DFT results

- BaHgBi in P63/mmc, under 1 GPa pressure: WC (remark: doubtful: it relaxed to a cell whose proportions differ from the given one's by over 8%) average volume per atom 31 Å3/atom
- YGaAlN3 in Cm, under uniaxial strain of -0.75% in the [001] direction: PBE average volume per atom 13 Å3/atom
- CuAlC2O6 in R-3, biaxially strained by -1.5% in the (0001) plane: MACE-MPA-0 (machine-learned potential) average volume per atom 10 Å3/atom
- In2AuSb3 in Imm2: PBE+D3 (remark: doubtful: it includes the strain energy of another functional's geometry) formation energy per atom 0.0 eV atom⁻¹
- Fe7CoPdNi5 in P4mm: WC net spin moment 1.6 μB/atom
- Ta2NbCN2 in Cm, Cm-type order, 67% pairs of dissimilar atoms: PBE formation energy per atom -0.9 eV atom⁻¹
- BiNbO4 in I-4m2: RPBE calculated direct gap Eg,dir 1.881 eV [experiment: BiNbO4 (P-1): band gap 3.36 eV (powder, diffuse reflectance)]
- ThGa in Cmcm: PBEsol shear sound speed (polycrystalline) 2.091 km/s, Debye temperature derived from elastic moduli 238.0 K
- TaMoSe4, freestanding sheet, uniaxial ΔL/L0 = +1.5% along the in-plane direction orthogonal to a shortest lattice vector: PBE transverse in-plane strain ε_trans -0.347 %
- ordered Al0.5Ga0.5Sb in P-4m2: PET-OMAD-S (machine-learned potential) lowest zone-centre optic mode frequency (negative when imaginary) 59.85 cm-1
- B2NP in R3m, under uniaxial strain of +2.4% in the [0001] direction, other dimensions fixed: PBEsol (remark: without LO-TO splitting) highest Γ-point phonon frequency 929 cm-1
- W2NbS4Se2 in Cm: PBE+D3(BJ) average volume per atom 19 Å3/atom
- ScVSi in Pnma: PBE average volume per atom 17 Å3/atom
- Mn6GaGe in P4/mmm: PBEsol net spin moment 1.3 μB/atom
- hcp Re: r2SCAN (remark: doubtful) mean carrier speed at the Fermi energy 5.236 10⁵ m/s
- IrTe2 in Pa-3, +3% uniaxial strain along [111]: PET-MAD-S 1.6 (machine-learned potential) average volume per atom 23 Å3/atom [experiment: unstrained IrTe2 (C2): volume 23.77 Å³/atom (100 K, diffraction)]
- HfNiGe in F-43m, +2% biaxial (001) strain at constant perpendicular cell length: MACE-MPA-0+D3(BJ) (machine-learned potential) lowest zone-centre optic mode frequency (negative when imaginary) 169.5 cm-1
- ordered PtS0.75Se1.25 in P3m1, P3m1-type order, 38% pairs of dissimilar atoms: r²SCAN+D3(BJ) formation energy per atom -0.5 eV atom⁻¹
- Ge: LDA mean density of states in a window of roughly ±0.2 eV centred on EF 0.013 states/eV per atom
- ScCdGe in P63mc, lattice fixed to that of ScAuGe: r2SCAN mean density of states in a window of roughly ±0.2 eV centred on EF 0.497 states/eV per atom
- YScO3 in R-3c, under 6 GPa pressure: PBEsol average volume per atom 12 Å3/atom
- Pt2GaSb in Pmn21, biaxially strained by -1.2% in the (001) plane: PBEsol average volume per atom 18 Å3/atom
- YNbCoAu in Amm2, at 6 GPa: LDA (remark: doubtful: the average over energy may be far from the value at the Fermi level itself, and can even change the other way) mean density of states in a window of roughly ±0.2 eV centred on EF 0.533 states/eV per atom
- wurtzite InSb, biaxially strained by +3.6% in the (11-20) plane: PET-OMAD-S+D3(BJ) (machine-learned potential) average volume per atom 35 Å3/atom [experiment: unstrained InSb (F-43m): volume 33.85 Å³/atom (diffraction)]
- Rb2NaBiCl6 in P4/mmm, biaxially strained by -1% in the (001) plane: PET-OMAD-S+D3(BJ) (machine-learned potential) average volume per atom 30 Å3/atom
- Ba2FeVO6 in Pmm2, -4.5% biaxial (100) strain at constant perpendicular cell length: PBEsol (remark: doubtful) E_strain 36.63 meV atom⁻¹
- Sn5Ge in F222, biaxially strained by -1% in the (001) plane: PBEsol calculated bandgap 0.0 eV
- Cu3In2ScO6 in P-3m1: PBEsol+U calculated bandgap 0.6 eV
- AlBP2 in P-3m1: PBE+D3(BJ) (remark: doubtful) average volume per atom 15 Å3/atom
- Hf3ZrS8 in C2/m, +0.8% uniaxial strain along [001]: PET-OMat-S+D3(BJ) (machine-learned potential) average volume per atom 22 Å3/atom
- ordered MgGe0.5Si0.5O3 in R3, biaxially strained by -3.6% in the (0001) plane: PBEsol hole eff. mass (directional harmonic avg.) 1.549 m_e, E_strain 40.69 meV atom⁻¹, avg. in-plane stress (+ = tension) -19.99 GPa
- B2 W0.5Mo0.5 in Pm-3m: LDA bulk modulus 313 GPa